DFT results

crystal & space group & system & observed & functional & result \\
\hline
marcasite-type nickel diselenide & - & - & - & DFT (r2SCAN) & largest local moment 1.18 Bohr magnetons; magnetization 0.00 T; lowest energy among non-FM spin configurations, referenced to FM -142 meV per magnetic atom \\
ScAlO3 & P63/mmc & - & ScAlO3 (Pnma): volume 9.30 Å³/atom (293 K, diffraction) & hybrid DFT (HSE06) & average volume per atom 10.3 Å^3/atom \\
TiSnO3 & P6322 & - & - & r2SCAN+rVV10 & magnetization M 0.00 μB per atom \\
Co16Al15B & C2/m & - & - & DFT (r2SCAN) & largest local moment 0.62 Bohr magnetons; magnetization 0.00 T; abs(P(E$_F$)) 0.00 % \\
BiCuF$_8$ & P2$_1$/c & - & - & HSE06+D3 & ΔH$_f$ -1.63 eV/atom \\
Nb$_3$Pt$_2$B$_7$ & P$\bar{3}$m1 & (0001) facet & - & DFT (r2SCAN) & WF 5.51 eV \\
CaY$_4$Sb$_4$Te & I4/mmm & - & - & DFT (r2SCAN) & magnetization M 0.00 μB per atom \\
Ba$_2$Ge$_3$Si & Pnma & - & - & r2SCAN+rVV10 & E 52 GPa \\
Ti$_6$Ga$_2$O & Fm$\bar{3}$m & - & - & the study of doping limits (r2SCAN, against HSE06's band edges) & CBM energy minus n-type Fermi-level pinning energy -0.44 eV; p-type Fermi level limit above E$_v$ -0.21 eV; doping limit (lesser of n-type and p-type) -0.44 eV \\
CuMoO4 & P21/m & - & CuMoO4 (α, P-1): bulk modulus 67 GPa (powder, second-order Birch-Murnaghan fit, B0' fixed at 4, high-pressure XRD) & r2SCAN+rVV10 & B$_0$ 57 GPa \\
MnHfO3 & R3c & - & - & r2SCAN+U, with HSE06's ε∞ & ε(0) 20.8 \\
LaThIrPt$_5$Ga & Cm & - & - & DFT (r2SCAN) & average volume per atom 18.9 Å^3/atom \\
NaTi3Ru2IrAlBi & I-4m2 & - & - & DFT-PBEsol & calculated density 8.31 g/cm3; formation energy ΔE$_{cp}$ relative to the most competing phases 60 meV per atom; electronic DOS g(E$_F$) 0.50 per eV per atom \\
silver antimonate (AgSbO$_3$) & Pn$\bar{3}$ & - & - & DFT (r2SCAN) & magnetization M 0.00 μB per atom \\
TaNbPt$_4$ & C2/m & - & - & DFT (r2SCAN) & shear modulus 115 GPa; E 303 GPa \\
BaSrO$_2$ & P4/mmm & Na-for-Sr substitution & - & the study of a defect (r2SCAN, against HSE06's band edges, with one trapped carrier's self-interaction removed) & formation energy of the defect with the Fermi level at mid-gap, under growth conditions that favour it -1.11 eV \\
CePt3 & Pm-3m & - & - & DFT-PBEsol & ΔH$_f$ -0.93 eV/atom \\
Nb$_3$Pd$_7$Te$_2$ & Immm & - & - & DFT-PBEsol & calculated density 9.60 g/cm3; formation energy ΔE$_{cp}$ relative to the most competing phases 79 meV per atom; electronic DOS g(E$_F$) 0.54 per eV per atom \\
Zr$_3$TaN$_4$ & Pm$\bar{3}$m & - & - & DFT-PBEsol & shear modulus 160 GPa; E 406 GPa \\
Rh$_3$Al$_2$ & I4/mmm & - & - & DFT (r2SCAN) & magnetization M 0.00 μB per atom \\
MgCd$_4$Se$_5$ & I$\bar{4}$ & (210) facet & - & r2SCAN+rVV10 & ionization potential (IP) 6.08 eV \\
AgCuZnSiS$_4$ & I$\bar{4}$ & (110) facet, slab: large & - & the study of adsorption in HSE06 (starting from r2SCAN's structures) & energy of adsorption of CO from the Heyd–Scuseria–Ernzerhof (HSE06) functional -0.38 eV \\
Y2MgCd3As2Se4 & Pm & - & - & r2SCAN+rVV10 & shear modulus 18 GPa; E 49 GPa \\
CuMg$_2$InSe$_4$ & Cm & - & - & r2SCAN+rVV10 & crystal elongation from the Wulff construction 1.2; equilibrium morphology flatness 1.07; Wadell sphericity of the Wulff polyhedron 0.94 \\
Cs$_2$RbAl$_3$Si$_3$ & P6$_3$/mcm & - & - & DFT (r2SCAN) & magnetization M 0.00 μB per atom \\
Be$_7$Al$_2$C$_2$N$_4$ & R$\bar{3}$c & - & - & DFT (r2SCAN) & calculated density 2.80 g/cm3; formation energy ΔE$_{cp}$ relative to the most competing phases 98 meV per atom; cohesive energy E$_c$ 5.40 eV/atom \\
BaCu2TiS4 & Ama2 & - & - & hybrid DFT (HSE06) & calculated bandgap 2.37 eV \\
Pt2SbP7F24 & R3m & (10-10) surface & - & r2SCAN+rVV10 & surface energy per unit area 0.12 J/m2 \\
PtGeTe & P2$_1$3 & - & - & DFT (r2SCAN) & magnetization M 0.00 μB per atom \\
HgBe$_{31}$Te$_{32}$ & P$\bar{4}$3m & - & - & DFT (r2SCAN) & ΔH$_f$ -0.45 eV/atom \\
InGaSeS$_2$ & P$\bar{3}$m1 & - & - & r2SCAN+rVV10 & ΔH$_f$ -0.75 eV/atom \\
InGa2Te3 & C2/m & (001) surface & - & r2SCAN+rVV10 & surface energy per unit area 0.10 J/m2 \\